monoclinic Ag2 Cr2 Mn1 S6(010) surface [C2/m], 15.4 Å film | r2SCAN | maximum atom-resolved spin moment 3.303 μ_B
trigonal C6 Mn2 N6 Ru1 [P-31m] | r2SCAN | maximum atom-resolved spin moment 4.393 μ_B
MnI4 [P-1] | BEEF-vdW | maximum atom-resolved spin moment 3.230 μ_B
tetragonal In2 Ir1 O6(001) surface [P4_2/mnm], 9.8 Å film | r2SCAN+D3(BJ) | maximum atom-resolved spin moment 1.255 μ_B
rhombohedral In3 Mg2 S8 Ti1 [R-3m] | vdW-DF2 | maximum atom-resolved spin moment 0.785 μ_B
monoclinic F6 Ni2 Sr1 [C2/m] | TM | maximum atom-resolved spin moment 1.729 μ_B
tetragonal Mg2 Na1 P2 Rb1 [P4mm], neutral V_P center (site 1 of 2), 24-atom cell | r2SCAN | maximum atom-resolved spin moment 0.038 μ_B
monoclinic Co1 Cu2 O5 Si1 [C2/m] | r2SCAN | maximum atom-resolved spin moment 2.650 μ_B
NaTbS2 [R-3m], (11-20) surface, 4.0 Å film | r2SCAN | maximum atom-resolved spin moment 5.945 μ_B
zircon-type TmCrO4 | r2SCAN | maximum atom-resolved spin moment 1.928 μ_B
triclinic Mn1 S4 Sb2 [P-1] | LDA (remark: not the ground state) | maximum atom-resolved spin moment 4.084 μ_B
TbOCl [P4/nmm], (100) surface, 3.9 Å film | r2SCAN | maximum atom-resolved spin moment 5.841 μ_B
Cs2MoOCl5 [I4mm], (100) surface, 7.2 Å film | LDA | maximum atom-resolved spin moment 0.782 μ_B
L21 TiFe2Ga | r2SCAN (remark: doubtful: the cell may not be fully relaxed) | maximum atom-resolved spin moment 2.103 μ_B
tetragonal Fe3 Mn2 Ni3 Pt2(110) surface [P4mm], 5.5 Å film | r2SCAN (remark: not the ground state) | maximum atom-resolved spin moment 4.447 μ_B
monoclinic O4 Ti1 V1(010) surface [P2_1/m], 3.7 Å film | r2SCAN | maximum atom-resolved spin moment 0.767 μ_B
monoclinic Ac1 Cs2 S4 Y1 [P2/m], As_S center (next to 2 Ac and 1 Y), 1 in 16 | r2SCAN (remark: doubtful) | maximum atom-resolved spin moment 0.565 μ_B
GeCu2O4 [Fddd] | mBJ | maximum atom-resolved spin moment 0.780 μ_B [experiment: GeCu2O4 (I41/amd): ordered moment 0.89 μB (for Cu, 2 K, neutron powder diffraction)]
Co4Fe3Ni [P-6m2] | PBEsol | maximum atom-resolved spin moment 2.309 μ_B | magnetocrystalline anisotropy energy (positive for an easy axis) -0.187 meV atom⁻¹ | magnetocrystalline anisotropy energy density (positive for an easy axis) -2.822 MJ/m³ | orbital magnetic moment μ_L of the most magnetic species 0.051 μ_B
trigonal Fe1 O6 Ru1 Sr1 [P312] | PBEsol+SOC | maximum atom-resolved spin moment 1.929 μ_B | largest orbital moment magnitude on any atom 0.046 μ_B
trigonal F6 In1 Mn1 V1 [P312] | HSE06 | maximum atom-resolved spin moment 4.642 μ_B
trigonal S3 Se1 V1 W1 [P3m1], neutral Va_V center (next to 3 S and 3 Se), 36-atom cell | r2SCAN+D3(BJ) | maximum atom-resolved spin moment 0.939 μ_B
MnC2O6 [R-3], sheet, 4 layers | MS-B86bl | maximum atom-resolved spin moment 2.801 μ_B
cubic Ba1 Fe1 La1 O6 Sr1 [F-43m] | HSE06 (remark: not the ground state) | maximum atom-resolved spin moment 2.895 μ_B
rhombohedral Cr3 N2 [R-3c], neutral V_Cr center, 40-atom cell | MS1 (remark: doubtful) | maximum atom-resolved spin moment 1.957 μ_B
cubic Ga3 Ru1 Tb1 [Pm-3m], Ag_Ru center, 1 in 6 | r2SCAN | maximum atom-resolved spin moment 6.015 μ_B
TaWV2S8 [P-6m2], N substituting for S (site 4 of 4), 1 in 24 | HSE06+D3(BJ) | maximum atom-resolved spin moment 1.050 μ_B
triclinic Ba2 Cr1 Mn1 O14 P4 [P1] | r2SCAN | maximum atom-resolved spin moment 4.561 μ_B | mixing energy relative to BaCrP2O7 and BaMnP2O7 in the P-1 structure 2.195 meV atom⁻¹
rocksalt plutonium monophosphide | HSE06 | maximum atom-resolved spin moment 4.892 μ_B [experiment: ordered moment 0.71 μB (for Pu)]
tetragonal O6 Ta1 Ti2 [P4_2/mnm] | HISS | maximum atom-resolved spin moment 0.389 μ_B
monoclinic Br2 Cl1 H1 K4 [P2/m], S_Cl center, 1 in 4 | HISS (remark: doubtful: differences from other cells or methods may come from unequal k-meshes, smearings or other settings) | maximum atom-resolved spin moment 0.856 μ_B
monoclinic niobium diarsenide [C2/m], Cr_Nb center, 16.7% Cr | r2SCAN | maximum atom-resolved spin moment 2.299 μ_B